We ran DFT-PBEsol on Zn3CdAs8 (C222, orthorhombic) and found that its bulk modulus B0 is 52 GPa. When SiGe7 (P-43m, cubic) is calculated with GFN1-xTB (tight binding), the bulk modulus B0 is 69 GPa. We ran DFT (LDA) on Ge2SeTe (P21/m) and found that its bulk modulus B0 is 39 GPa. In experiments on Ge2SeTe (alloy, R3m), the bulk modulus is 43 GPa (synchrotron powder XRD in a diamond anvil cell). We ran PET-OMAD-S (machine-learned potential) on Hg3SI (Pm-3m) and found that its bulk modulus B0 is 31 GPa. When BaSr2Co3O6 (C2, monoclinic) is calculated with PET-OMat-S (machine-learned potential), the bulk modulus B0 is 86 GPa. When Ta2NbC3 (Immm, orthorhombic) is calculated with PET-OMAD-S (machine-learned potential), the bulk modulus B0 is 297 GPa. When HfSnSiGeO8 (Cmm2, orthorhombic) is calculated with DFT-PBE, the bulk modulus B0 is 212 GPa. When thorium monoarsenide (Pm-3m, cubic) is calculated with PET-MAD-S 1.6 (machine-learned potential), the bulk modulus B0 is 84 GPa. Experimentally, ThAs (phase not stated) has a bulk modulus of 118 GPa. When Zn2GeSiN4 (Pc, monoclinic) is calculated with PET-MAD-S 1.6 (machine-learned potential), the bulk modulus B0 is 191 GPa. When CdZnGe2O6 (R3, rhombohedral) is calculated with DFT-PBE, the bulk modulus B0 is 97 GPa. When NaKCl2 (P4/mmm) is calculated with MACE-MPA-0 (machine-learned potential), the bulk modulus B0 is 17 GPa. When Sn2SeS3 (R-3m, rhombohedral) is calculated with SevenNet-l3i5 (machine-learned potential), the bulk modulus B0 is 33 GPa. We ran PET-OMat-S (machine-learned potential) on Mn2RuPtP2 (Pmn21, orthorhombic) and found that its bulk modulus B0 is 132 GPa. We ran DFT-PBE on GaAlNAs (P2221, orthorhombic) and found that its bulk modulus B0 is 98 GPa. We ran rVV10 on AsSbS3 (C2/m, monoclinic) and found that its bulk modulus B0 is 25 GPa. When NiPdMn2 (I4/mmm) is calculated with PET-OMat-S (machine-learned potential) (remark: not the ground state), the bulk modulus B0 is 135 GPa. When Al4As3P (P-43m) is calculated with GFN1-xTB (tight binding), the bulk modulus B0 is 68 GPa. We ran PET-OMAD-S (machine-learned potential) on NbWO4 (I-4m2, tetragonal) and found that its bulk modulus B0 is 210 GPa. When Hf2Ta3C5 (Immm, orthorhombic) is calculated with PET-OMat-S (machine-learned potential), the bulk modulus B0 is 277 GPa. We ran DFT-PBE on Cs2BiSbO4 (C2) and found that its bulk modulus B0 is 19 GPa. We ran PET-OMat-S+D3(BJ) (machine-learned potential) on Ge3Sn2SiN8 (Pm, monoclinic) and found that its bulk modulus B0 is 111 GPa. We ran PET-OMat-S (machine-learned potential) on VMoNi4 (C2/m, monoclinic) and found that its bulk modulus B0 is 212 GPa. We ran PET-MAD-S 1.6 (machine-learned potential) on WMo6C7 (P-6m2, hexagonal) and found that its bulk modulus B0 is 291 GPa. When SnSi7C8 (Cm, monoclinic) is calculated with GFN1-xTB (tight binding), the bulk modulus B0 is 198 GPa.